Simulation summary

Within PBEsol+D3(BJ), a sheet of BiSbSe2Te (P2/m) (1 layer) (remark: doubtful: it includes the strain energy of another functional's geometry) is found to have an energy of formation of -0.12 eV/atom. Within GGA-PBE, the neutral sulfur vacancy (next to 1 Hf and 2 Zr) in a sheet of TaZrHfS6 (27-site supercell) (remark: doubtful) is found to have a work function of 5.24 eV. Within r²SCAN, Sb substituting for Te in CdHgTe2 (P-4m2) (1 in 16) is found to have a lattice constant a of 4.637 Å, a lattice constant c of 6.559 Å, a mean distance from the doped site to its 4 nearest neighbours of 2.740 Å and a change in volume per atom of -0.371 %. Mercury incorporated on the gallium sublattice (site 2 of 2) in Al2GaN3 (Cm, No. 8) (1 of 6 replaced) was studied in GGA-PBE, where its lattice constant a equals 11.69 Å, its lattice constant b equals 3.171 Å, its lattice constant c equals 7.552 Å, its mean distance from the doped site to its 4 nearest neighbours equals 2.222 Å and its change in volume per atom equals 2.388 %. The (11-20) face of AlGa2As3 (P3m1, No. 156) (film thickness 10.1 Å) was studied in HSE, where its ionization energy equals 5.51 eV. Within GGA-PBEsol, a 2D sheet of Mo2Te3Se is found to have a mean distance to the nearest neighbour of 2.629 Å, a height between the outermost atoms of 3.908 Å, a lattice constant a of 3.322 Å, a lattice constant b of 6.281 Å, a mean distance from Te to its 3 nearest neighbours of 2.761 Å and a mean distance from Se to its 3 nearest neighbours of 2.503 Å. Within PW91, AlIn5N6 (Cm, No. 8) is found to have a calculated widest gap near the Fermi level of 0.303 eV and a calculated gap between filled and empty levels of 0.303 eV. A sheet of 2H-WS2 (P63/mmc) (5 layers) was studied in rev-vdW-DF2, where its calculated band gap equals 1.08 eV. In experiments on WS2 (2H monolayer, P63/mmc), the optical gap is 2.02 eV (monolayer, film, 80 K, photoluminescence). HfGe2TiO8 (C222, No. 21) was studied in GGA-PBE, where its highest zone-centre vibration of the computed cell equals 810.1 cm⁻¹. Within PBE+D3(BJ), SnPt2Se6 (R-3) (remark: doubtful: the cell and its end members may not have kept one structure) is found to have an energy of mixing from PtSe2 and SnSe2 in the P-3m1 structure of -15.44 meV/atom. Within GGA-PBE, the (11-20) face of GaInPSb (P3m1, No. 156) (film thickness 8.5 Å) is found to have a surface energy of 0.16 J/m2. Pt2GeSi (Pmn21, No. 31) was studied in GGA-PBEsol, where its volume equals 15.5 Å³/atom. The (110) face of rock-salt LaAs (film thickness 19.7 Å) was studied in r²SCAN, where its work function equals 3.39 eV. The (11-20) surface of AlZr (P-6m2) (6.1 Å film) was studied in r²SCAN, where its work function equals 3.04 eV. Within MACE-MPA-0 (machine-learned potential), TiWHf2C4 (C2/m, No. 12) is found to have a shear modulus (Hill average) of 205.8 GPa and a Young's modulus (Hill average) of 505.6 GPa. Within r²SCAN, Hf substituting for Ti in TiWC (P3m1) (1 in 9) is found to have a substitution energy of 0.28 eV.